Formula; Symmetry; measured; Theory; Result
Cd2NaP3Zn2; R-3m; -; r2SCAN shifted to the HSE06 gap; "refractive index for 589 nm light polarised normal to the c axis 3.73; refractive index for 589 nm light polarised parallel to the c-axis 3.58"
C14H20Cl2N4O4; P-1; volume = 10.38 Å³/atom (294 K, diffraction); r2SCAN+rVV10; V/N 9.5 Å³ per atom
K2O6SbTa; Fm-3m; -; r²SCAN; formation energy per atom -2.34 eV per atom
Ca2F9HgK3; P-3m1; -; r²SCAN; "hole effective mass in the ab plane 12 mₑ; hole effective mass along c 16 mₑ"
C8H4N8; P21; -; r2SCAN+rVV10; formation energy per atom 0.28 eV per atom
Y3Ti2Al9; Immm; -; r²SCAN; "plasma energy 2.01 eV; RMS Fermi velocity 2.95 ×10⁵ m/s; resistivity–mean free path product (ρλ) 38.9 ×10⁻¹⁶ Ω m²; ω_p,min 1.82 eV; maximum Drude plasma frequency 2.15 eV; ρλ product along the best axis 36.3 ×10⁻¹⁶ Ω m²"
Nb2O6Ta; P42/mnm; -; r²SCAN; "volume-normalized absorption cross section of a small nanosphere in water (400–700 nm) 11 μm²/μm³; volume-normalized absorption cross section of a small nanosphere in water (700–1350 nm) 13 μm²/μm³"
C2Sc2Zr; R-3m; -; r²SCAN; "mean net atomic charge of Sc from Bader analysis 1.24 e; mean net atomic charge of Zr from Bader analysis 1.98 e; mean net atomic charge of C from Bader analysis -2.23 e"